c-boron monophosphide
functional: HSE06@PBE
calculated band gap: 1.96 eV
lab value: band gap 2.1 eV (indirect)

MgGeN2 (space group P3m1), -0.8% biaxial strain in the (0001) plane
functional: WC
calculated band gap: 0.19 eV
lab value: MgGeN2 (Pna21): band gap 4.28 eV (film, optical transmittance)

Ba4SO3 (space group #221)
functional: DFT (PBE)
calculated band gap: 1.83 eV

sodium indium selenide NaInSe2 (space group #166), ε_biax = +3.6% in the (0001) plane, all other strains zero
functional: r2SCAN meta-GGA
calculated band gap: 1.46 eV

Y-Ag-Ir compound Y3AgIr2 (space group #164)
functional: DFT (PBEsol)
calculated band gap: 0.00 eV

dipotassium monosulfide (space group #225), under 3 GPa pressure
functional: GW (G₀W₀@PBE)
calculated band gap: 4.52 eV

ZnLa (space group Pm-3m)
functional: DFT-LDA
calculated band gap: 0.00 eV
lab value: band gap 0 eV (B2, a metal, no gap)

TiSiC2 (space group #160)
functional: HSEsol
calculated band gap: 2.03 eV